revPBE+D3 gives intermetallic Sc<sub>5</sub>Sn<sub>3</sub> (P6<sub>3</sub>/mcm) an energy of formation of -0.8 eV/atom. HSE06 hybrid DFT gives intermetallic Pd<sub>2</sub>Al (Pnma) an energy of formation of -1.0 eV/atom. BEEF-vdW gives spinel LiTi<sub>2</sub>O<sub>4</sub> an energy of formation of -2.9 eV/atom. optB88-vdW gives L12 Mn3Ir (Pm-3m) an energy of formation of -0.2 eV/atom. HSE06+D3 predicts that filled skutterudite LaOs<sub>4</sub>Sb<sub>12</sub> has an energy of formation of -0.4 eV/atom. revTPSS gives Th3P4-type La<sub>3</sub>Te<sub>4</sub> an energy of formation of -1.7 eV/atom. RPBE predicts that γ′-Fe<sub>4</sub>N has an energy of formation of 0.0 eV/atom. In the lab, it shows a formation enthalpy of -2.5 kcal/mol, or -0.0217 eV/atom (298 K). r2SCAN meta-GGA predicts that the ruthenium selenide RuSe<sub>2</sub> (Pa-3) has an energy of formation of -0.5 eV/atom. Measurements on it find a formation enthalpy of -175.3 kJ/mol (298 K). LAK gives AlB2-type TiB<sub>2</sub> (P6/mmm) an energy of formation of -1.1 eV/atom. When it is measured, the formation enthalpy is -77.4 kcal/mol (298 K, oxygen bomb calorimetry). r²SCANh predicts that the zinc arsenide Zn<sub>3</sub>As<sub>2</sub> (P4<sub>2</sub>/nmc) has an energy of formation of -0.3 eV/atom. When it is measured, the formation enthalpy is -136 kJ/mol. HSE06+D3 gives spinel FeCr<sub>2</sub>S<sub>4</sub> (remark: D3 may have made this false) an energy of formation of -1.2 eV/atom. Measurements on it find a formation enthalpy of -488 kJ/mol (at 298 K, by galvanic cell measurements). PET-MAD (a learned potential that was trained on r²SCAN), at its own relaxed structure and not DFT's predicts that Ni3Ti-type ZrPd<sub>3</sub> has an energy of formation of -0.8 eV/atom. Experiment gives ZrPd3 (P63/mmc) a formation enthalpy of -337.6 kJ/mol (powder, direct synthesis calorimetry).